[SevenNet-0 (machine-learned potential)] AlIn2Cu3O6 in C2/m, no. 12, at a pressure of 3 GPa: volume = 12.6 Å³ per atom
[PET-OMat-S (machine-learned potential)] La4Se3S in Pm-3m, no. 221: volume = 27.7 Å³ per atom
[SevenNet-l3i5 (machine-learned potential)] AlGa2InO6 in Cm, no. 8, +1% equibiaxial strain in (100): volume = 11.7 Å³ per atom
[DFT (PBEsol)] MoNbTa2C2 in P3m1, no. 156: volume = 13.3 Å³ per atom
[DFT (PBEsol)] FeLi2O3 in Cmc21, no. 36, -2% equibiaxial strain in (100) (remark: doubtful: the cells may differ in a second way, such as a distortion that only some of them made, so their differences needn't come from the stated change): volume = 10.6 Å³ per atom
[PET-MAD-S 1.6 (machine-learned potential)] body-centered cubic V, +1% equibiaxial strain in (110): volume = 13.5 Å³ per atom; vs measured: unstrained V (Im-3m): volume 13.82 Å³/atom (diffraction)
[DFT (PBEsol)] HfCe2O6 in Immm, no. 71, uniaxial strain ε = +2% along [100]: volume = 12.3 Å³ per atom
[DFT (PBEsol)] SnGeO4 in Cmmm: volume = 10.8 Å³ per atom
[DFT-LDA] PbGeO2 in Pnma, no. 62: volume = 15.8 Å³ per atom
[DFT (PBE)] TaW2 in Fmmm: volume = 16.7 Å³ per atom
[r2SCAN meta-GGA] ZnCd3SeTe3 in R3m, no. 160, at a pressure of 0.5 GPa: volume = 31.6 Å³ per atom
[DFT (PBEsol)] Cd3Hg2Te5 in I-4m2: volume = 34.4 Å³ per atom
[DFT (PBE)] In3GaP2As2 in Cm: volume = 26.5 Å³ per atom
[PET-MAD-S 1.6 (machine-learned potential)] ZnCoAsBr in R3m, no. 160, +2.4% equibiaxial strain in (0001): volume = 21.4 Å³ per atom
[DFT (PBE)] hcp Pb: volume = 31.8 Å³ per atom; vs measured: volume 29.31 Å³/atom (diffraction)
[rev-vdW-DF2] Ge2V2Te5 in P-3m1, no. 164: volume = 25.7 Å³ per atom